Formula & Space group & Case & Method & Mean atomic volume [Å^3/atom] & observed \\
\hline
Zn₂CoF₆ & Pbcn & - & r²SCAN+U+rVV10 & 11 & - \\
IrSbTe4 & P1 & - & r²SCAN+rVV10 & 30 & - \\
Cs₄NaPbNS₃ & P1 & - & r2SCAN & 36 & - \\
EuNi3N3 & R-3 & - & r²SCAN+rVV10 & 13 & - \\
ZrSnW₂N₆ & P-3 & - & r²SCAN+rVV10 & 14 & - \\
FeCrO₃ & R-3 & - & r²SCAN+U & 10 & - \\
In2Ge3 & P-3 & no spin & r2SCAN & 25 & - \\
Sr₂TiReO₆ & P4/mcc & - & r2SCAN & 12 & - \\
CdTi₂Se₄ & C2/m & - & r2SCAN & 23 & - \\
Hf₃O₄ & P2/m & - & r2SCAN & 14 & - \\
Sc₆Ni₈Ir₈Si₇ & Fm-3m & - & r2SCAN & 14 & - \\
AgCuSF₆ & P1 & - & r²SCAN+rVV10 & 15 & - \\
ilmenite cobalt titanate & - & - & r²SCAN+U & 10 & volume 10.31 Å³/atom (diffraction) \\
CuAlSn₂P₄ & I-42m & - & r²SCAN+rVV10 & 22 & - \\
MnNi2 & Immm & - & r2SCAN & 11 & - \\
SrNiPd4 & P-6m2 & - & r2SCAN & 18 & - \\
Fe₃Si₄O₁₂ & P-1 & - & r²SCAN+U & 12 & - \\
ZrSn₂Se₆ & I4/mmm & - & r²SCAN+rVV10 & 25 & - \\
BaSr2MoSe6 & P2 & - & r2SCAN & 29 & - \\
CuCrF₈ & Cmcm & - & r²SCAN+U+rVV10 & 13 & - \\
NbOF & P-1 & - & r2SCAN & 14 & - \\
Ti₃Ru₂Ir₃Si₂O₂₀ & Cmmm & - & r²SCAN+U & 10 & - \\
Fe₃RhSi₄ & R3 & - & r2SCAN & 11 & - \\
Zr₃O₂ & Cmc2₁ & - & r2SCAN & 15 & - \\